First-principles data

Crystal & Space group & System & Theory & Remark & Result & expt. \\
\hline
In₄Cu₃Ti & P4/mmm, No. 123 & - & rVV10 & doubtful: it includes the strain energy of another functional's geometry & ΔE_f 0.11 eV/atom & - \\
Sn₂CaSe₃ & P3̄m1, No. 164 & - & DFT (LDA) & doubtful: the gap is so narrow that the bands may be inverted & hole effective mass (harmonic mean over directions) 0.148 m0 & - \\
K2LiIrBr6 & P-3m1 & - & rev-vdW-DF2 & - & volume 29.1 A^3/atom & - \\
Ti₂ZrWN₄ & Pmm2, No. 25 & - & DFT (PBEsol) & - & bulk modulus 307 GPa & - \\
IrCoGe₂ & Pmn2₁, No. 31 & -1% [010] uniaxial strain & DFT (r2SCAN) & without LO-TO splitting & highest Γ-point phonon frequency 286 cm⁻¹ & - \\
AlW & P4/nmm, No. 129 & - & PET-MAD-S 1.6 (machine-learned potential) & - & volume 15.4 A^3/atom & - \\
NbTi₃CN₃ & Pmm2, No. 25 & fixed Ti₃VCN₃ cell & LAK & - & N(E) within ~0.2 eV of E_F 0.345 states/eV per atom & - \\
InY₂RbS₄ & P6̄m2, No. 187 & - & DFT (PBEsol) & - & ΔE_f -1.67 eV/atom & - \\
BeSrSbH & P3m1, No. 156 & - & DFT (PBEsol) & - & electron effective mass m* 0.56 m0 & - \\
Na2LaBiSe4 & P2/m & - & DFT (PBEsol) & - & low-frequency dielectric constant 26.2 & - \\
gray elemental selenium & - & ε_biax = -1.5% in the (101̄0) plane & HSE06+D3 & without LO-TO splitting & highest Γ-point phonon frequency 267 cm⁻¹ & unstrained Se (trigonal, P3121): highest zone-centre phonon = 237 cm⁻¹ (A1 Raman) \\
La4SnSe3 & I4/mmm & -0.8% uniaxial strain along [100] & DFT (r2SCAN) & without LO-TO splitting & highest Γ-point phonon frequency 178 cm⁻¹ & - \\
In5N2P2As & R3m & +2.4% biaxial strain in the (0001) plane, other dimensions held & PET-MAD-S 1.6 (machine-learned potential) & - & energy relative to the unstrained structure 13.27 meV per atom; direction-averaged in-plane stress σ_ip (positive for tension) 3.850 GPa & - \\
In₃PAs₂ & Imm2, No. 44 & - & PET-OMAD-S (machine-learned potential) & - & Voigt–Reuss–Hill shear modulus 27.24 GPa; Young's modulus (Voigt–Reuss–Hill average) 70.35 GPa; ν_VRH 0.291; Vickers hardness (empirical model) 4.113 GPa; aggregate compressional wave velocity V_P 4.165 km s⁻¹; S-wave velocity of the polycrystalline material 2.260 km s⁻¹ & - \\
Cd4ZnS4Te & I-4m2 & - & r²SCAN+D3(BJ)-ATM & - & volume 25.5 A^3/atom & - \\
CdN₆ & C2, No. 5 & pressure: 10 GPa & DFT (r2SCAN) & - & low-frequency dielectric constant 21.4 & - \\
ZrHf₃Se₈ & P3̄m1, No. 164 & pressure: 4 GPa & r²SCAN+rVV10 & - & volumetric strain -8.668 % & - \\
AlCu₃ & I4/mmm, No. 139 & - & DFT (PBEsol) & without LO-TO splitting & highest Γ-point phonon frequency 295 cm⁻¹ & - \\
Au₂Ge₂BiSb & Pm, No. 6 & +1% [001] uniaxial strain & DFT (PBEsol) & doubtful: the k-mesh, or the interpolation on it, may be too coarse & energy relative to the unstrained structure 0.417 meV per atom; longitudinal stress in uniaxial tension (+) or compression (−) 0.237 GPa & - \\
rutile titanium(IV) oxide & - & - & DFT (LDA) & - & energy relative to anatase 10.41 meV per atom & - \\
SnPt₅ & P6̄2m, No. 189 & - & PET-OMat-S (machine-learned potential) & - & lowest zone-center optical phonon frequency (negative if imaginary) 29.78 cm⁻¹ & - \\
Ga₄SiGe₃P₄ & Cm, No. 8 & - & hybrid DFT (HSE06) & - & ΔE_f -0.30 eV/atom & - \\
Zn₂BeO₃ & Imm2, No. 44 & - & MACE-MPA-0+D3(BJ) (machine-learned potential) & - & ΔE_f -1.96 eV/atom & - \\
α-Rh₂As & - & - & MS1 & - & volume 15.2 A^3/atom & - \\
Al₅P₂AsN₂ & I4̄m2, No. 119 & pressure: 1.5 GPa & DFT (r2SCAN) & doubtful: two programs disagree under PBEsol & refractive index difference n_e − n_o 0.096 & - \\
In₃NaAs₂Te₂ & P4̄m2, No. 115 & - & TASK & - & calculated smallest valence-to-conduction band gap at the same k-point 1.195 eV & - \\
Zn₂SeS & Cm, No. 8 & - & DFT (r2SCAN) & - & low-frequency dielectric constant 8.9 & - \\
TlAgTe & Pnma, No. 62 & ε_biax = -0.8% in the (001) plane & hybrid DFT (HSE06) & - & calculated smallest valence-to-conduction band gap at the same k-point 1.194 eV; energy relative to the unstrained structure 0.391 meV per atom; direction-averaged in-plane stress σ_ip (positive for tension) -0.275 GPa & - \\
SnLa₂MgO₆ & R3̄, No. 148 & uniaxial [0001] strain of +2.4%, laterally clamped & DFT (PBEsol) & without LO-TO splitting & highest Γ-point phonon frequency 644 cm⁻¹ & unstrained SnLa2MgO6 (P21/c): highest zone-centre phonon = 668.6 cm⁻¹ (powder, Raman) \\
GaCuAg₂F₆ & C2/m, No. 12 & - & SevenNet-l3i5 (machine-learned potential) & - & ΔE_f -1.70 eV/atom & - \\
CuPdSr₂ & R3m, No. 160 & (112̄0) plane strained biaxially by -3%, remaining dimensions unchanged & DFT (PBEsol) & without LO-TO splitting & highest Γ-point phonon frequency 221 cm⁻¹ & - \\
Ca₂SrSe₃ & P3̄m1, No. 164 & - & MACE-MPA-0+D3(BJ) (machine-learned potential) & without LO-TO splitting & highest Γ-point phonon frequency 254 cm⁻¹ & - \\